How well do first-principles methods describe RbAg2SbS4 (P3221)?

Volume. Calculations give 26.89 Å³/atom with r2SCAN, 26.41 Å³/atom with optB86b-vdW, 27.31 Å³/atom with PBE0, 26.46 Å³/atom with AM05, 26.89 Å³/atom with r2SCANh, 26.84 Å³/atom with MS2, 26.59 Å³/atom with rev-vdW-DF2, 27.72 Å³/atom with PBE, 24.86 Å³/atom with LDA, 26.25 Å³/atom with r2SCAN+rVV10, 25.92 Å³/atom with PBEsol, 26.06 Å³/atom with HSEsol, 29.05 Å³/atom with B3LYP and 27.38 Å³/atom with HSE06. Measurements give 26.49 Å³/atom (diffraction).

Lattice constant c. Calculations give 16.29 Å with LDA, 16.66 Å with r2SCAN+D4, 17.21 Å with B3LYP, 16.59 Å with vdW-DF-cx, 16.76 Å with r2SCAN, 16.62 Å with r2SCAN+D3, 16.75 Å with r2SCAN0, 16.93 Å with PBE, 16.66 Å with optB86b-vdW, 16.75 Å with r2SCANh, 16.53 Å with PBEsol, 16.86 Å with HSE06, 16.77 Å with optB88-vdW and 16.85 Å with PBE0. In the lab it is 16.7 Å (diffraction).

Lattice constant a. Calculations give 6.669 Å with r2SCANh, 6.592 Å with PBEsol, 6.706 Å with rVV10, 6.628 Å with optB86b-vdW, 6.698 Å with HSE06, 6.703 Å with PBE0, 6.617 Å with r2SCAN+rVV10, 6.579 Å with revPBE+D3, 6.668 Å with r2SCAN, 6.735 Å with PBE, 6.66 Å with MS2, 6.504 Å with LDA, 6.67 Å with r2SCAN0 and 6.641 Å with rev-vdW-DF2. Measurements give 6.63 Å (diffraction).